Simulation summary

With r2SCAN meta-GGA, we obtain for Zr substituting for Al (site 1 of 2) in D022 NbAl3 (I4/mmm) (1 in 27) a substitutional energy of 0.98 eV.
Calculations on CaNb2IrPt (Fmm2) with rev-vdW-DF2 (remark: doubtful: it includes the strain energy of another functional's geometry) yield an enthalpy of mixing ΔH_mix from the I4/mmm end members CaNb2Ir2 and CaNb2Pt2 of 3.824 meV per atom.
Calculations on Ta11W(010) (Cmmm, No. 65) (t_film = 20.8 Å) with PET-OMat-S (machine-learned potential) yield a surface energy of 2.23 J/m^2.
Calculations on the V_In (q = 0) defect in LiZrNiIn (F-43m, No. 216) (32-atom supercell) with r2SCAN+rVV10 yield a total spin moment per cell of 1.074 Bohr magnetons and a largest atomic spin magnetic moment of 0.119 Bohr magnetons.
Calculations on YAu8Al2(110) (C2/m, No. 12) (t_film = 12.1 Å) with SG4 yield a DOS within ~0.2 eV of EF of 0.360 states/eV per atom.
With HSE06 hybrid DFT, we obtain for NbCoP(10-10) (P-62m, No. 189) (t_film = 15.6 Å) (remark: doubtful: it includes the strain energy of another functional's geometry) a surface energy of 2.91 J/m^2.
Calculations on the Li_Ti defect in CaTi2O4 (Cmcm, No. 63) (1-in-12 replacement) with rev-vdW-DF2 yield a DOS within ~0.4 eV of EF of 0.362 states/eV per atom.
Calculations on Ni2SiO4 (Fd-3m) with vdW-DF2 yield a largest atomic spin magnetic moment of 1.581 Bohr magnetons. Measurements on Ni2SiO4 (Pnma) find an ordered moment of 2.03 μB (for Ni, 2 K, neutron powder diffraction).